compound  symmetry  theory  remark  result  measured
Li4IrO4  Pmmm  HSE06  -  formation energy from the elements -1.45 eV atom⁻¹  -
CaAlAcO4  I4mm  r2SCAN  -  mass density 6.65 g cm⁻³; E_hull (compound itself excluded from the hull) 58 meV atom⁻¹; energy of cohesion 6.37 eV atom⁻¹  -
TlAlF4 (thallium tetrafluoroaluminate)  I4/mcm  r2SCAN  -  mass density 6.18 g cm⁻³; E_hull (compound itself excluded from the hull) -20 meV atom⁻¹  TlAlF4 (phase not stated): density = 6.1 g/cm³
Eu7O7Br4  R3m  PBE  -  maximum local magnetic moment 6.34 μ_B; μ_0M 0.56 T; abs((N_↑ − N_↓)/(N_↑ + N_↓)) at E_F 55 %  -
CsBe4P3  P4/mmm  r2SCAN  -  mass density 3.17 g cm⁻³; E_hull (compound itself excluded from the hull) -29 meV atom⁻¹; energy of cohesion 3.72 eV atom⁻¹  -
Co2O(AsO4)  C2/c  r2SCAN+U  -  formation energy from the elements -1.30 eV atom⁻¹  -
Rb2MnBr5  P4/mmm  r2SCAN+U  -  formation energy from the elements -1.48 eV atom⁻¹  -
Be(H2PO2)(OH)  I212121  PBE  -  mass density 1.31 g cm⁻³; E_hull (compound itself excluded from the hull) 65 meV atom⁻¹; energy of cohesion 4.34 eV atom⁻¹  -
Th3Pd3As4  I-43d  r2SCAN+rVV10  -  mass density 10.22 g cm⁻³; E_hull (compound itself excluded from the hull) -13 meV atom⁻¹; energy of cohesion 5.70 eV atom⁻¹  -
CaVOS2  P-1  r2SCAN  -  volume 16.3 Å^3/atom  -
BaAu2  Fd-3m  PBE  -  formation energy from the elements -0.54 eV atom⁻¹  -
LaCoAlCmO6  R3  r2SCAN  the magnetic order is undecided  maximum local magnetic moment 6.45 μ_B; μ_0M 0.76 T; energy of the lowest non-ferromagnetic order relative to the ferromagnetic state 0.0 meV per magnetic atom  -
K2PtCl6-type rubidium hafnium chloride  -  r2SCAN0  -  calculated bandgap energy 6.55 eV  -
Tl2PtI5  P2/m  r2SCAN+rVV10  -  total magnetic moment per atom 0.00 μB/atom  -
KUO3  Pm-3m  r2SCAN+U  -  calculated lowest direct bandgap 2.47 eV  -
Cs4PbO4  Cmcm  r2SCAN  -  volume 27.2 Å^3/atom  Cs4PbO4 (P21/c): volume = 26.64 Å³/atom (diffraction)
Rb2Co2O5  Cccm  r2SCAN  -  volume 20.0 Å^3/atom  -
TiF2 (titanium difluoride)  Fm-3m  HSE06  -  calculated bandgap energy 3.16 eV  -
LiHgOCl  Pmma  PBE  -  formation energy from the elements -1.10 eV atom⁻¹  -
PbTeS3  Pnma  r2SCAN+rVV10  -  volume 24.6 Å^3/atom  -
LaIrGe  P213  PBE  -  volume 23.3 Å^3/atom  -
NaLi2Sc3F12  P3  r2SCAN  -  bulk modulus K 105 GPa  -
Na6Ni3O10  C2/m  r2SCAN  -  maximum local magnetic moment 0.51 μ_B; μ_0M 0.11 T; abs((N_↑ − N_↓)/(N_↑ + N_↓)) at E_F 100 %; energy of the lowest non-ferromagnetic order relative to the ferromagnetic state 8 meV per magnetic atom  -
SnO  P21/c  optB86b-vdW  -  formation energy from the elements -1.38 eV atom⁻¹  SnO (P4/nmm): formation enthalpy = -68.4 kcal/mol (single crystal, 298 K)